Simulation summary

formula & space group & system & measured & functional & remark & result \\
\hline
CsCl-type RhSc & - & - & - & PET-OMat-S (machine-learned potential) & - & polycrystalline shear modulus in the Voigt-Reuss-Hill approximation 66.39 GPa; Young's modulus E in the Hill approximation 171.1 GPa; elastic stiffness coefficient c11 256.7 GPa; elastic stiffness coefficient c12 74.37 GPa; elastic stiffness coefficient c44 53.58 GPa; VRH Poisson's ratio 0.289 \\
tetragonal GaBP2 & P-4m2 & - & - & HSE06@PBE & - & calculated band gap 1.06 eV \\
B2 TiAu & Pm-3m & - & - & DFT-r2SCAN & - & magnetic moment 0.55 μB per atom \\
tetragonal Hg4NaAs3 & P4/mmm & - & - & DFT-PBE & - & average volume per atom 25.3 Å3/atom \\
alpha-elemental iron & - & initial structure: Fmmm & bulk modulus 168.1 GPa (300 K, Vinet fit to the X-ray compression data of Dewaele et al.) & DFT-PBE & - & bulk elastic modulus 197 GPa \\
orthorhombic InCuPCl & I2_12_12_1 & - & - & DFT-PBEsol & - & a 5.680 angstrom; cell length b 5.943 angstrom; lattice constant c 10.73 angstrom; theoretical density 4.488 g/cm^3; average distance from each atom to its closest neighbor 2.338 angstrom; smallest first-neighbour distance of phosphorus 2.203 angstrom \\
Ti2MoRu3Si3 & Amm2 & - & - & r²SCAN+rVV10 & doubtful: it includes the strain energy of another functional's geometry & formation energy per atom -0.71 eV atom⁻¹ \\
tetragonal SnSi2 & I4/mmm & - & - & optB88-vdW & doubtful: it relaxed to a cell whose proportions differ from the given one's by over 8% & formation energy per atom 0.45 eV atom⁻¹ \\
SnZrS4 & - & ultrathin sheet, at the lattice parameters of ZrSnSe4 & - & DFT-HSE06 & - & conduction band minimum below the vacuum level 6.05 eV \\
LaIr3B2 & P6/mmm & - & a = 5.546, c = 3.115 Å (300 K, powder XRD) & DFT-r2SCAN & - & theoretical density 14.64 g/cm^3; a 5.574 angstrom; lattice constant c 3.108 angstrom; mean distance d_avg of the 4 nearest atoms from the Ir site 2.237 angstrom \\
3R-tungsten(IV) sulfide & - & P = 1.5 GPa & WS2 (P63/mmc) at ambient pressure: highest zone-centre phonon 438.3 cm⁻¹ (powder, 300 K, infrared reflectance) & PBE+D3(BJ) & without LO-TO splitting & highest optical phonon frequency at Γ 434 1/cm \\
beta-tin Si & I41/amd & +4.5% uniaxial strain along [110] & - & SCAN & - & softest optical mode frequency at q = 0 (negative if unstable) 114.9 1/cm \\
ZrHfSe4 & - & ultrathin sheet, +2% uniaxial strain along the shortest lattice vector & - & rVV10 & - & conduction-band effective mass 0.29 m₀ \\
rhombohedral CdIr4 & R-3m & - & - & DFT-r2SCAN & - & average volume per atom 15.1 Å3/atom \\
tetragonal HgMgS2 & P-4m2 & (001)-plane biaxial strain: -1.2% & - & DFT-PBEsol & - & strain perpendicular to the (001) plane 1.889 % \\
cubic titanium orthosilicate & F-43m & - & - & DFT-HSE06 & - & calculated lowest direct bandgap 5.756 eV \\